Computed values

r2SCAN+rVV10 gives Cd2ZnSe3 in Cc a volume of 26 Å³ per atom. r2SCAN meta-GGA predicts that Co in P4132 has a volume of 11 Å³ per atom. As measured, Co (Fm-3m) has a volume of 11.17 Å³/atom (diffraction). r2SCAN meta-GGA gives BaPtSn2 in Cmcm, orthorhombic a volume of 28 Å³ per atom. r2SCAN meta-GGA predicts that NaLa5Te8 in I-4 has a volume of 33 Å³ per atom. r2SCAN meta-GGA gives Pt2Cu in P-3m1 a volume of 14 Å³ per atom. r2SCAN meta-GGA predicts that BrCN3Tb2 in Cmmm, orthorhombic has a volume of 16 Å³ per atom. r2SCAN meta-GGA gives CaCo2Si2 in I4/mmm, tetragonal a volume of 15 Å³ per atom. r2SCAN meta-GGA predicts that Be2Ir2Mg in P4/mbm, tetragonal has a volume of 12 Å³ per atom. HSE06 hybrid DFT gives half-Heusler AlLiSi a volume of 17 Å³ per atom. In experiments on AlLiSi (F-43m), the volume is 17.38 Å³/atom (diffraction). DFT (PBEsol) gives AuGaZr in P-6m2, hexagonal a volume of 18 Å³ per atom. HSE06 hybrid DFT predicts that Co3O2(BO3) in Pbam has a volume of 9 Å³ per atom. When Co3O2(BO3) (Pbam) is measured, the volume is 9.47 Å³/atom (diffraction). r2SCAN+rVV10 gives titanium diselenide in Fd-3m, cubic a volume of 22 Å³ per atom. Experiment gives TiSe2 (P-3m1) a volume of 21.80 Å³/atom (diffraction). r2SCANh gives CdMoN2 in P63mc, hexagonal a volume of 12 Å³ per atom. r2SCAN meta-GGA predicts that CuNd3O in Cmcm, orthorhombic has a volume of 23 Å³ per atom. r2SCAN meta-GGA predicts that ordered Zr0.8Ti0.2N in R-3m, rhombohedral has a volume of 12 Å³ per atom. r2SCAN meta-GGA predicts that GeTe3Tl3 in P-1, triclinic has a volume of 36 Å³ per atom. r2SCAN meta-GGA gives Be2N3P in Cmc21, orthorhombic a volume of 8 Å³ per atom. r2SCAN meta-GGA gives Ag2Sn2Sr in I4/mmm, tetragonal a volume of 26 Å³ per atom. Experiment gives Ag2Sn2Sr (I4/mmm) a volume of 25.58 Å³/atom (diffraction). r2SCAN+rVV10 predicts that Ga4HgP4Se in R3m, rhombohedral has a volume of 21 Å³ per atom. r2SCAN meta-GGA predicts that CoFe3Sc2 in R-3m, rhombohedral has a volume of 14 Å³ per atom. r2SCAN meta-GGA gives ordered Sn0.5Ge0.5O2 in Cmmm, orthorhombic a volume of 11 Å³ per atom. r2SCAN+rVV10 predicts that Ba6BiP3 in P21/m, monoclinic has a volume of 40 Å³ per atom. r2SCAN meta-GGA gives gadolinium(III) telluride in Pnma, orthorhombic a volume of 31 Å³ per atom. r2SCAN+rVV10 predicts that MgO4Sc2 in Imma, orthorhombic has a volume of 12 Å³ per atom. r2SCAN meta-GGA gives Sr4Cd3Tl in I4/mmm a volume of 33 Å³ per atom. HSE06 hybrid DFT gives CdCu2S4Si in Pmn21, orthorhombic a volume of 19 Å³ per atom. In the lab, it shows a volume of 19.24 Å³/atom (diffraction). r2SCAN meta-GGA gives dysprosium niobate in I41/amd, tetragonal a volume of 15 Å³ per atom. r2SCAN meta-GGA predicts that MnSiY in P4/nmm, tetragonal has a volume of 19 Å³ per atom. DFT (PBEsol) gives B2CrTi2 in P4/mbm, tetragonal a volume of 10 Å³ per atom. r2SCAN meta-GGA predicts that pyrochlore Ca2O7Ru2 has a volume of 12 Å³ per atom. r2SCAN meta-GGA predicts that LiInCr4S8 in F-43m has a volume of 19 Å³ per atom. rev-vdW-DF2 gives antimony telluroiodide in C2/m, monoclinic a volume of 35 Å³ per atom. In experiments on SbTeI (C2/m), the volume is 34.63 Å³/atom (diffraction).